Simulation summary

Within evGW0 from r2SCAN, Mg5TeSe3S (R3m) is found to have a minimum direct band gap (evGW0) of 3.08 eV. double perovskite Ba₂SmSbO₆ was studied in HSE06 hybrid DFT (remark: 4f levels left out), where its computed bandgap energy equals 5.71 eV. Within r2SCAN meta-GGA, rhombohedral Nb₂AuC (#166) is found to have a bulk modulus B_0 of 200 GPa. orthorhombic Mg₂In₁₂Sn₁₀PTe₂₃ (#44) was studied in r2SCAN+rVV10, where its shear modulus equals 19 GPa and its Young's modulus equals 51 GPa. Within r2SCAN meta-GGA, a monoclinic NiRhBi₄(101̄) slab (#10) (no spin) is found to have an E_vac − E_F of 4.07 eV. tetragonal CoZnGe (#129) was studied in r2SCAN meta-GGA, where its formation energy per atom equals -0.05 eV per atom. Within r2SCAN meta-GGA, rhombohedral SiP (#160) is found to have a volume of 21.4 A^3/atom. In experiments on SiP (Cmc21), the volume is 20.64 Å³/atom (293 K, diffraction). Within HSE06 hybrid DFT, trigonal Li₂ThI₆ (#162) is found to have a computed bandgap energy of 3.75 eV. a rhombohedral La₃Ge₂(101̄1) slab (#148) was studied in DFT (PBEsol), where its E_vac − E_F equals 2.88 eV. Cs2Yb6Au2SnSb3 (P4mm) was studied in r2SCAN+rVV10 (remark: the magnetic order is undecided), where its net magnetic moment μ equals 0.02 μ_B/atom. a cubic Li₂NiGe(111) slab (#216) was studied in RPBE, where its adsorption energy of atomic hydrogen at the GGA-RPBE level equals -0.31 eV. Within DFT-LDA, a cubic La₇Hf(111) slab (#225) is found to have a surface energy γ of 0.87 J/m^2. rhombohedral ScSbO₂ (#166) was studied in r2SCAN meta-GGA, where its net magnetic moment μ equals 0.00 μ_B/atom. orthorhombic CaSc₇V₇O₂₈(SO₄) (#23) was studied in HSE06 hybrid DFT, where its volumetric mass density equals 3.69 g/cc and its E_hull (compound itself excluded from the hull) equals 23 meV atom⁻¹. Sr4Zr2TiO8Se2 (Pc) was studied in HSE06 hybrid DFT, where its computed bandgap energy equals 2.72 eV. monoclinic Ta₇Nb₂Ga₄C₆ (#10) was studied in DFT (PBEsol), where its computed bandgap energy equals 0.00 eV.